Simulation summary

K2SnTeO6 (space group R3), neutral O vacancy (site 2 of 2), 30-atom cell
functional: DFT-r2SCAN
calculated widest gap near the Fermi level: 2.425 eV
calculated gap between filled and empty levels: 2.425 eV

ordered W<sub>0.5</sub>Mo<sub>0.5</sub>Se<sub>2</sub> (space group P-6m2)
functional: rVV10
calculated widest gap near the Fermi level: 0.859 eV
calculated gap between filled and empty levels: 0.859 eV
experiment: W0.5Mo0.5Se2 (monolayer, P63/mmc): optical gap 1.65 eV (monolayer, 12 K, photoluminescence)

Zn<sub>3</sub>Mo<sub>2</sub>O<sub>9</sub> (space group P2<sub>1</sub>/m), bismuth at the zinc position (site 2 of 3), 1-in-6 replacement
functional: DFT-HSE06
calculated widest gap near the Fermi level: 2.743 eV
calculated gap between filled and empty levels: 1.259 eV
net spin moment of the cell: 1 μB

β-Si<sub>3</sub>N<sub>4</sub> (space group P6<sub>3</sub>/m)
functional: DFT-HSE06
calculated widest gap near the Fermi level: 5.786 eV
calculated gap between filled and empty levels: 5.786 eV
experiment: Si3N4 (amorphous): band gap 5.0 eV (stoichiometric)

AgAlTe<sub>2</sub> (space group I-42d)
functional: r2SCAN+rVV10
calculated widest gap near the Fermi level: 1.659 eV
calculated gap between filled and empty levels: 1.659 eV
experiment: band gap 2.27 eV

RbCu<sub>2</sub>I<sub>3</sub> (space group Pnma), thallium at the rubidium position, 1-in-8 replacement
functional: DD-RSH-CAM+SOC
calculated widest gap near the Fermi level: 4.310 eV
calculated gap between filled and empty levels: 4.310 eV

AgBC4N4 (space group P-43m), Cl substituting for C, 6.25% Cl
functional: DD-RSH-CAM
calculated widest gap near the Fermi level: 4.425 eV
calculated gap between filled and empty levels: 4.425 eV
net spin moment of the cell: 1 μB
largest spin moment on one atom: 1.171 μB

ordered Sn<sub>0.5</sub>Ge<sub>0.1</sub>Si<sub>0.4</sub> (space group Cm), boron at the silicon position (next to 4 Sn), 1-in-12 replacement
functional: WC
calculated widest gap near the Fermi level: 0.253 eV
calculated gap between filled and empty levels: 0.000 eV

Sn<sub>3</sub>Ge<sub>3</sub>STe<sub>5</sub> (space group P1), neutral germanium monovacancy (next to 2 S and 4 Te), 24-atom host supercell
functional: DFT-PBEsol
calculated widest gap near the Fermi level: 0.246 eV
calculated gap between filled and empty levels: 0.000 eV

LiLaC<sub>2</sub>O<sub>6</sub> (space group C2/c), chlorine at the oxygen position (site 3 of 3), 1-in-24 replacement
functional: DFT-PBEsol
remark: doubtful
calculated widest gap near the Fermi level: 2.054 eV

M'-LuTaO<sub>4</sub> (space group P2/c), molybdenum at the lutetium position, 1-in-4 replacement
functional: DD-PBE0
remark: doubtful
calculated widest gap near the Fermi level: 3.421 eV

Ba<sub>2</sub>F<sub>2</sub>BrI (space group P4mm), neutral fluorine monovacancy, 24-atom host supercell
functional: DD-r2SCANH
calculated widest gap near the Fermi level: 3.717 eV
calculated gap between filled and empty levels: 2.501 eV
net spin moment of the cell: 1 μB
largest spin moment on one atom: 0.039 μB

PdCuGaO<sub>4</sub> (space group Imma)
functional: DFT-HSE06
calculated widest gap near the Fermi level: 0.769 eV
calculated gap between filled and empty levels: 0.769 eV

wurtzite-stannite Cu<sub>2</sub>CdSiSe<sub>4</sub>, zinc at the silicon position, 1-in-4 replacement
functional: DFT-HSE06
calculated widest gap near the Fermi level: 1.441 eV
calculated gap between filled and empty levels: 0.000 eV

galena (PbS), niobium at the lead position, 1-in-16 replacement
functional: DFT-HSE06
calculated widest gap near the Fermi level: 0.479 eV
calculated gap between filled and empty levels: 0.074 eV
net spin moment of the cell: 2.999 μB
largest spin moment on one atom: 2.068 μB
experiment: undoped PbS (Fm-3m): band gap 0.41 eV (bulk)

Pb5S2Se3 (space group C2/m), Al substituting for Pb (next to 6 Se), 1 in 15
functional: DFT-PBEsol
calculated widest gap near the Fermi level: 0.481 eV
calculated gap between filled and empty levels: 0.000 eV

MgZn<sub>2</sub>SSe<sub>2</sub> (space group Imm2)
functional: DFT-HSE06
calculated widest gap near the Fermi level: 2.876 eV
calculated gap between filled and empty levels: 2.876 eV

K2NaYI6 (space group R3, #146), Te at the I position (TeI) (site 2 of 2), substituted fraction x = 1/18
functional: ωB97X
remark: doubtful
calculated widest gap near the Fermi level: 5.782 eV

AuAsS<sub>4</sub> (space group P-1), neutral sulfur monovacancy (site 2 of 4), 36-atom host supercell
functional: HSE06+D3(BJ)
calculated widest gap near the Fermi level: 1.684 eV
calculated gap between filled and empty levels: 1.684 eV

Ag<sub>2</sub>HgGeSTe<sub>3</sub> (space group Cm), selenium at the sulfur position, 1-in-4 replacement
functional: evGW0@r2SCAN
calculated widest gap near the Fermi level: 0.534 eV
calculated gap between filled and empty levels: 0.534 eV

Ga<sub>3</sub>Al<sub>3</sub>P<sub>2</sub>As<sub>4</sub> (space group Pm), cadmium at the gallium position (site 1 of 3), doped with 8.33% cadmium
functional: DFT-r2SCAN
calculated widest gap near the Fermi level: 1.498 eV
calculated gap between filled and empty levels: 0.000 eV

Ga<sub>3</sub>Al<sub>2</sub>BAs<sub>6</sub> (space group P1), germanium at the aluminum position (site 1 of 2), 1-in-4 replacement
functional: r2SCAN+D3(BJ)+SOC
calculated widest gap near the Fermi level: 0.323 eV
calculated gap between filled and empty levels: 0.000 eV

Mg<sub>2</sub>Cd<sub>5</sub>STe<sub>6</sub> (space group Cm), selenium at the tellurium position (site 5 of 6), 1-in-12 replacement
functional: DFT-HSE06
calculated widest gap near the Fermi level: 1.671 eV
calculated gap between filled and empty levels: 1.671 eV

SrH<sub>2</sub>O<sub>2</sub> (space group Pnma), barium at the strontium position, 1-in-8 replacement
functional: GW (G0W0 from r2SCAN)
calculated widest gap near the Fermi level: 6.594 eV
calculated gap between filled and empty levels: 6.594 eV

Y3Sc2In2N7 (space group R3m), Ca substituting for Y (site 1 of 3), 1 in 9
functional: r2SCAN+D3(BJ)-ATM
calculated widest gap near the Fermi level: 1.448 eV
calculated gap between filled and empty levels: 0.000 eV

La<sub>2</sub>NiTiO<sub>6</sub> (space group R-3)
functional: N12-SX
remark: not the ground state
calculated widest gap near the Fermi level: 3.825 eV
calculated gap between filled and empty levels: 3.825 eV
largest spin moment on one atom: 1.678 μB
experiment: La2NiTiO6 (P21/c): ordered moment 2.05 μB (for Ni, 1.5 K, neutron powder diffraction)

Pb<sub>3</sub>Cd<sub>2</sub>S<sub>5</sub> (space group C2/m), indium at the lead position (site 1 of 2), 1-in-9 replacement
functional: DFT-r2SCAN
calculated widest gap near the Fermi level: 0.806 eV
calculated gap between filled and empty levels: 0.000 eV

ordered Si<sub>0.5</sub>Ge<sub>0.5</sub> (space group P-4m2)
functional: DFT-PBEsol
calculated widest gap near the Fermi level: 0.283 eV
calculated gap between filled and empty levels: 0.283 eV
experiment: Si0.5Ge0.5 (alloy, amorphous): optical gap 1.43 eV (film, hydrogenated a-Si,Ge:H, about 50 at.% Ge, magnetron sputtered, Tauc plot)

CaIrO3-type MgGeO<sub>3</sub>
functional: DFT-HSE06
calculated widest gap near the Fermi level: 4.745 eV
calculated gap between filled and empty levels: 4.745 eV
experiment: MgGeO3 (Pbca): optical gap 5.68 eV (polycrystal, 295 K, diffuse reflectance)

MgZn7O8 (space group I-42m)
functional: HSE03
calculated widest gap near the Fermi level: 2.444 eV
calculated gap between filled and empty levels: 2.444 eV

Sc<sub>2</sub>In<sub>2</sub>GaN<sub>5</sub> (space group Immm), titanium at the scandium position, 1-in-6 replacement
functional: DFT-r2SCAN
calculated widest gap near the Fermi level: 1.159 eV
calculated gap between filled and empty levels: 0.000 eV

CuAu-ordered CuAlS<sub>2</sub>, tellurium at the sulfur position, 1-in-32 replacement
functional: DFT-HSE06
calculated widest gap near the Fermi level: 2.534 eV
calculated gap between filled and empty levels: 2.534 eV
experiment: undoped CuAlS2 (chalcopyrite): band gap 3.5 eV (approximate)